First-principles data

sphalerite (ZnS) / DFT-PBEsol (remark: without LO-TO splitting) / maximum zone-center phonon frequency (no LO-TO splitting) 280 cm-1 [experiment: highest zone-centre phonon = 277.5 cm⁻¹ (16 K, Raman scattering)]
NaInS2 (space group R-3m) / PET-OMAD-S (machine-learned potential) (remark: without LO-TO splitting) / maximum zone-center phonon frequency (no LO-TO splitting) 278 cm-1 [experiment: NaInS2 (rhombohedral layered, R-3m): highest zone-centre phonon = 293 cm⁻¹ (film, 300 K, Raman)]
silver subfluoride (Ag2F), +2% [1-100] uniaxial strain / MACE-MPA-0 (machine-learned potential) (remark: without LO-TO splitting) / maximum zone-center phonon frequency (no LO-TO splitting) 242 cm-1
MgGeN2 (space group P3m1) / DFT-PBEsol (remark: without LO-TO splitting) / maximum zone-center phonon frequency (no LO-TO splitting) 817 cm-1
LaCu2 (space group P6/mmm), external pressure of 2.5 GPa / DFT-PBEsol (remark: without LO-TO splitting) / maximum zone-center phonon frequency (no LO-TO splitting) 199 cm-1
B20 CoSi (space group P213), at 1.5 GPa / DFT-PBEsol (remark: without LO-TO splitting) / maximum zone-center phonon frequency (no LO-TO splitting) 445 cm-1 [experiment: CoSi (B20 cubic, P213) at ambient pressure: highest zone-centre phonon = 423.4 cm⁻¹ (single crystal, 40 K, inelastic neutron scattering)]
YBi2O4Cl (space group P4/mmm) / DFT-PBEsol (remark: without LO-TO splitting) / maximum zone-center phonon frequency (no LO-TO splitting) 534 cm-1
WTaC (space group R3m) / SevenNet-l3i5 (machine-learned potential) (remark: without LO-TO splitting) / maximum zone-center phonon frequency (no LO-TO splitting) 506 cm-1
ordered Sc0.5In0.5N (space group P4/mmm), under biaxial strain of -3% in the (001) plane, other dimensions fixed / DFT-PBEsol (remark: without LO-TO splitting) / maximum zone-center phonon frequency (no LO-TO splitting) 516 cm-1
ScYGaN3 (space group P3m1) / PET-MAD-S 1.6 (machine-learned potential) (remark: without LO-TO splitting) / maximum zone-center phonon frequency (no LO-TO splitting) 665 cm-1
InGa2AlAs4 (space group I-42m) / PET-OMAD-S (machine-learned potential) (remark: without LO-TO splitting) / maximum zone-center phonon frequency (no LO-TO splitting) 353 cm-1
cubic CeO2 / DFT-PBEsol (remark: without LO-TO splitting) / maximum zone-center phonon frequency (no LO-TO splitting) 435 cm-1 [experiment: highest zone-centre phonon = 462 cm⁻¹ (cubic fluorite, powder, Raman spectroscopy)]